First-principles data

DFT-PBEsol run on GaInP2 in No. 31, (100) surface, 6.0 Å film finished: ionization energy = 5.36 eV
DFT-PBEsol run on C14 SrMg2 in P63/mmc, Zr substituting for Sr, 25% Zr finished: density of states within about 0.4 eV of the Fermi level = 0.930 states/eV per atom
DFT-PBEsol run on Co4NbTi in No. 216, neutral cobalt vacancy (V_Co), 24-atom cell, from the pure elements (remark: doubtful: it includes the strain energy of another functional's geometry) finished: defect formation energy = 2.05 eV
PBE+D3(BJ) run on SnTe4Zr in No. 156, neutral interstitial oxygen atom (O_i), 24-atom cell finished: density of states within about 0.4 eV of the Fermi level = 0.422 states/eV per atom
HSE06@PBE run on stishovite (SiO2) in P42/mnm, (100) surface, 16.9 Å film finished: theoretical smallest direct gap = 6.520 eV; vs lab value: bulk SiO2 (P42/mnm): optical gap = 8.75 eV (single crystal, 290 K, optical absorption threshold)
HSEsol run on cubic aluminum arsenide, (110) surface, 4.0 Å film finished: electron affinity = 3.53 eV; vs lab value: AlAs (F-43m): electron affinity = 3.5 eV (approximate value)
DFT-PBEsol run on CN4Nb5 in No. 87, neutral niobium vacancy (V_Nb) (next to 1 C and 5 N), 30-atom cell, from the pure elements finished: defect formation energy = 1.31 eV
DFT-r2SCAN run on cesium oxide (Cs2O) in No. 166, (11-20) surface, 10.7 Å film finished: electron affinity = 1.22 eV; vs lab value: Cs2O (R-3m): electron affinity = 0.6 eV (n-type)